Calculated properties

According to DFT (r2SCAN), monoclinic Ta2Nb4CN2 (space group C2, monoclinic) (+0.5% strain applied along the [001] axis) has a density of states N(E) averaged over approximately E_F ± 0.2 eV of 0.305 states/eV per atom, an elastic strain energy of 0.394 meV/atom and an axial stress under uniaxial loading (tensile positive) of 1.897 GPa.
According to DFT (PBEsol), AlB2-type TiB2 (under 4 GPa) has a density of states N(E) averaged over approximately E_F ± 0.2 eV of 0.123 states/eV per atom.
According to TPSS, Co2IrPd2Si5 (space group P4mm) has a density of states N(E) averaged over approximately E_F ± 0.2 eV of 0.561 states/eV per atom.
At the vdW-DF-C09 level, trigonal ordered NbS1.5Se0.5 (space group P3m1, trigonal) shows a density of states N(E) averaged over approximately E_F ± 0.2 eV of 0.900 states/eV per atom.
At the DFT (PBE) level, rhombohedral TiMo (space group R-3m, rhombohedral) shows a density of states N(E) averaged over approximately E_F ± 0.2 eV of 1.244 states/eV per atom.
According to RPBE, tetragonal HfNi2Si2 (space group I4/mmm, tetragonal) has a density of states N(E) averaged over approximately E_F ± 0.2 eV of 0.521 states/eV per atom.
According to DFT (PBE), monoclinic ordered TiSi0.5Ge0.5 (space group C2/m, monoclinic) has a density of states N(E) averaged over approximately E_F ± 0.2 eV of 0.587 states/eV per atom and an average Fermi velocity of 3.711 10⁵ m/s.
At the DFT (PBE) level, trigonal CdPbSeTe (space group P3m1, trigonal) (same cell size and shape as CdHgSeTe) shows a density of states N(E) averaged over approximately E_F ± 0.2 eV of 0.054 states/eV per atom.
According to DFT (PBE), tetragonal Mn3Co3Pt2 (space group P4mm, tetragonal) (-1.2% strain applied along the [110] axis) (remark: not the ground state) has a density of states N(E) averaged over approximately E_F ± 0.2 eV of 0.947 states/eV per atom, a spin polarization near the Fermi level of -31.98 %, a maximum spin magnetic moment on a single atom of 3.456 Bohr magnetons, an elastic strain energy of 1.089 meV/atom and an axial stress under uniaxial loading (tensile positive) of -2.562 GPa.
According to RPBE, rhombohedral ScTiC2 (space group R-3m, rhombohedral) (+1% strain applied along the [0001] axis) has a density of states N(E) averaged over approximately E_F ± 0.2 eV of 0.431 states/eV per atom and an average Fermi velocity of 5.637 10⁵ m/s.
According to revPBE, orthorhombic ScTaB4 (space group Pmmm, orthorhombic) ((001) in-plane biaxial strain of -1.5%) has a density of states N(E) averaged over approximately E_F ± 0.2 eV of 0.114 states/eV per atom.
According to DFT (PBE), rhombohedral NbTi3C4 (space group R-3m, rhombohedral) ((0001) in-plane biaxial strain of -2%) has a density of states N(E) averaged over approximately E_F ± 0.2 eV of 0.249 states/eV per atom.
In the lab, Ni (Fm-3m) shows an ordered moment of 0.6 μB (for Ni, reduced to saturation at 0 K). According to DFT (r2SCAN), Ni (space group Fm-3m) has a density of states N(E) averaged over approximately E_F ± 0.2 eV of 1.285 states/eV per atom, an average Fermi velocity of 3.426 10⁵ m/s, a spin polarization near the Fermi level of -77.56 % and a maximum spin magnetic moment on a single atom of 0.720 Bohr magnetons.
According to DFT (PBEsol), tetragonal Sn2CSi (space group P-4m2, tetragonal) has a density of states N(E) averaged over approximately E_F ± 0.2 eV of 0.117 states/eV per atom.
At the DFT (PBE) level, Heusler MnFe2Si (remark: not the ground state) shows a density of states N(E) averaged over approximately E_F ± 0.2 eV of 1.019 states/eV per atom, an average Fermi velocity of 1.282 10⁵ m/s, a spin polarization near the Fermi level of 97.99 %, an elastic stiffness coefficient c11 of 254.2 GPa, an elastic stiffness coefficient c12 of 231.6 GPa and an elastic stiffness coefficient c44 of 170.2 GPa.
According to revTPSS, cubic Au2P (space group Fd-3m, cubic) has a density of states N(E) averaged over approximately E_F ± 0.2 eV of 0.265 states/eV per atom.
At the LDA (VWN) level, AlMoCo4 (space group F-43m) shows a density of states N(E) averaged over approximately E_F ± 0.2 eV of 1.394 states/eV per atom and a maximum spin magnetic moment on a single atom of 0.000 Bohr magnetons.
According to DFT (PBEsol), orthorhombic TlIn3SbBi3 (space group Amm2, orthorhombic) has a density of states N(E) averaged over approximately E_F ± 0.2 eV of 0.319 states/eV per atom.
At the DFT (r2SCAN) level, L12 PtNi3 (space group Pm-3m) shows a density of states N(E) averaged over approximately E_F ± 0.2 eV of 1.190 states/eV per atom, an average Fermi velocity of 3.065 10⁵ m/s, a spin polarization near the Fermi level of -74.84 % and a maximum spin magnetic moment on a single atom of 0.914 Bohr magnetons.
At the DFT (PBEsol) level, cubic GaGe (space group F-43m, cubic) (same cell size and shape as SnGe) shows a density of states N(E) averaged over approximately E_F ± 0.2 eV of 0.721 states/eV per atom, an average Fermi velocity of 6.220 10⁵ m/s, a Voigt–Reuss–Hill shear modulus of 7.55 GPa, an E_VRH of 19.55 GPa, an elastic stiffness coefficient c11 of 21.21 GPa and an elastic stiffness coefficient c12 of 13.21 GPa.
At the DFT (r2SCAN) level, orthorhombic BaZrTe6 (space group Amm2, orthorhombic) ((001) in-plane biaxial strain of +3%) shows a density of states N(E) averaged over approximately E_F ± 0.2 eV of 0.456 states/eV per atom.
At the DFT (PBEsol) level, Au2SrSnO4 (space group P-3m1) (+1.2% biaxial strain in the (10-10) plane) (remark: doubtful: the average over energy may be far from the value at the Fermi level itself, and can even change the other way) shows a density of states N(E) averaged over approximately E_F ± 0.2 eV of 0.697 states/eV per atom.
Measurements on Al2Cu (I4/mcm) find a shear modulus of 41.4 GPa (4.2 K, ultrasonic pulse-echo) and a Young's modulus of 110 GPa. According to DFT (PBE), fluorite-type Al2Cu has a density of states N(E) averaged over approximately E_F ± 0.2 eV of 0.281 states/eV per atom, an average Fermi velocity of 11.44 10⁵ m/s, a Voigt–Reuss–Hill shear modulus of 53.69 GPa, an E_VRH of 135.5 GPa, an elastic stiffness coefficient c11 of 153.5 GPa and an elastic stiffness coefficient c12 of 65.38 GPa.
According to vdW-DF-cx, hexagonal InAu2Sb (space group P-6m2, hexagonal) (same cell size and shape as InCu2Sb) has a density of states N(E) averaged over approximately E_F ± 0.2 eV of 0.263 states/eV per atom and an average Fermi velocity of 10.26 10⁵ m/s.
At the DFT (PBE) level, karelianite (V2O3) (+2.4% strain applied along the [0001] axis) (remark: doubtful) shows a density of states N(E) averaged over approximately E_F ± 0.2 eV of 0.261 states/eV per atom and a spin polarization near the Fermi level of 6.02 %.
At the DFT (r2SCAN) level, Ga2CuSn (space group Pmm2) shows a density of states N(E) averaged over approximately E_F ± 0.2 eV of 0.289 states/eV per atom.
At the DFT (LDA) level, CrWB2 (space group Amm2) (-1.2% biaxial strain in the (100) plane) shows a density of states N(E) averaged over approximately E_F ± 0.2 eV of 0.539 states/eV per atom, an average Fermi velocity of 4.347 10⁵ m/s, an elastic strain energy of 5.922 meV/atom and an average in-plane stress (tensile positive) of -8.767 GPa.
According to DFT (PBEsol), monoclinic NbMoPt2 (space group Pm, monoclinic) ((001) in-plane biaxial strain of -2%) has a density of states N(E) averaged over approximately E_F ± 0.2 eV of 0.883 states/eV per atom, an elastic strain energy of 16.57 meV/atom and an average in-plane stress (tensile positive) of -7.930 GPa.
According to PBE+D3, trigonal InAlCO (space group P3m1, trigonal) ((0001) in-plane biaxial strain of -1.2%) (remark: doubtful: the average over energy may be far from the value at the Fermi level itself, and can even change the other way) has a density of states N(E) averaged over approximately E_F ± 0.2 eV of 0.138 states/eV per atom.
Measurements on unstrained VPt3 (phase not stated) find an ordered moment of 1 μB (for V, 1.7 K, atomically ordered). According to optB88-vdW, D022 VPt3 (space group I4/mmm, tetragonal) (-3% strain applied along the [110] axis) has a density of states N(E) averaged over approximately E_F ± 0.2 eV of 0.844 states/eV per atom, an average Fermi velocity of 3.467 10⁵ m/s, a spin polarization near the Fermi level of 27.13 % and a maximum spin magnetic moment on a single atom of 0.623 Bohr magnetons.
At the rev-vdW-DF2 level, rhombohedral TiHfCSi (space group R3m, rhombohedral) (under 6 GPa) shows a density of states N(E) averaged over approximately E_F ± 0.2 eV of 0.378 states/eV per atom and an average Fermi velocity of 5.025 10⁵ m/s.
According to revTPSS, monoclinic ordered Si2.5Ge0.5C2 (space group Cm, monoclinic) has a density of states N(E) averaged over approximately E_F ± 0.2 eV of 0.105 states/eV per atom.